Computed values

MgCu2 in I4/mmm, -1.5% axial strain in the [100] direction | WC | calculated band gap 0.00 eV [expt.: unstrained MgCu2 (Fd-3m): band gap 0 eV (a metal, no gap)]
HfTiO4 in I-4m2 | GW (G0W0@PBE) | calculated band gap 4.01 eV [expt.: HfTiO4 (orthorhombic, Pbcn): optical gap 3.42 eV (film, annealed, indirect allowed transition, XPS Hf:Ti 0.38:0.62, optical absorption)]
H2TeO4 in P2_12_12_1, lattice fixed to that of H2SeO4 | LDA | calculated band gap 1.57 eV
PbTe3S in Cm | optB88-vdW | calculated band gap 0.00 eV
YAlO3 in P3m1 | r2SCANh | calculated band gap 4.39 eV
β-CrPO4 | HSEsol (remark: not the ground state) | calculated band gap 3.44 eV
Ta6NbC7 in R-3m | r2SCAN | calculated band gap 0.00 eV
GeS in R3m, -4.5% biaxial strain in (0001), no Poisson relaxation | LDA | calculated band gap 0.00 eV [expt.: unstrained GeS (Pnma): band gap 1.8 eV (300 K)]